GGA-PBEsol predicts that the (0001) surface of β-Sn3N4 (space group P63/m) (5.2 Å film) (remark: doubtful: the cell's symmetry or starting geometry may have kept it from a lower structure) has an E_vac − E_CBM of 5.63 eV.
GGA-PBEsol gives the (010) surface of Cd2SnO4 (space group Pbam) (10.0 Å film) an E_vac − E_CBM of 5.30 eV.
GGA-PBEsol gives the (11-20) surface of rhombohedral GeS (space group R3m) (5.6 Å thick film) an E_vac − E_CBM of 4.13 eV. When GeS (Pnma) is measured, the electron affinity is 4.11 eV (photoemission ionisation energy minus band gap).
HSE06@PBE predicts that a freestanding sheet of orthorhombic ordered Sn0.5Ge0.5S0.5Se0.5 (space group Pmc2_1) (1 monolayer) (remark: doubtful) has an E_vac − E_CBM of 3.65 eV.
RPBE gives the (11-20) surface of rhombohedral BeGeAs2 (space group R3m) (7.7 Å thick film) an E_vac − E_CBM of 4.57 eV.
WC gives the (100) surface of tetragonal Mg3F2Br4 (space group I4/mmm) (7.7 Å thick film) an E_vac − E_CBM of 3.07 eV.
GGA-PBEsol predicts that the (110) surface of 3C-SiC (space group F-43m) (9.2 Å thick hydrogen-passivated film) has an E_vac − E_CBM of 3.18 eV.
HSE06@PBE gives a sheet of Ge2SeS (space group Pmc21) (2 layers) (remark: doubtful) an E_vac − E_CBM of 3.19 eV.
r²SCAN+rVV10 predicts that a (11-20) film of GaP (about 8 Å thick, with Sb for the outermost P) has an E_vac − E_CBM of 3.74 eV.
r²SCAN gives a freestanding sheet of Bi3SbSe3Te3 (remark: doubtful) an E_vac − E_CBM of 4.58 eV.
r²SCAN predicts that the (11-20) surface of trigonal MgIn2HfO6 (space group P-3m1) (3.5 Å thick film) has an E_vac − E_CBM of 3.81 eV.
GGA-PBE predicts that the (11-20) surface of rhombohedral CaPbTe2 (space group R-3m) (9.0 Å thick film) has an E_vac − E_CBM of 3.24 eV.
r²SCAN gives the (11-20) surface of trigonal Si3Ge2Sn (space group P3m1) (6.0 Å thick hydrogen-passivated film) an E_vac − E_CBM of 3.16 eV.
LDA predicts that a freestanding sheet of monoclinic SO6I2 (space group C2/c) (number of layers: 2) has an E_vac − E_CBM of 5.42 eV.
LDA gives a sheet of CdZnCl4 (space group C2/m) (3 layers) an E_vac − E_CBM of 4.46 eV.
rev-vdW-DF2 gives a freestanding sheet of monoclinic CoPAs2Cl2 (space group C2) (number of layers: 2) an E_vac − E_CBM of 4.98 eV.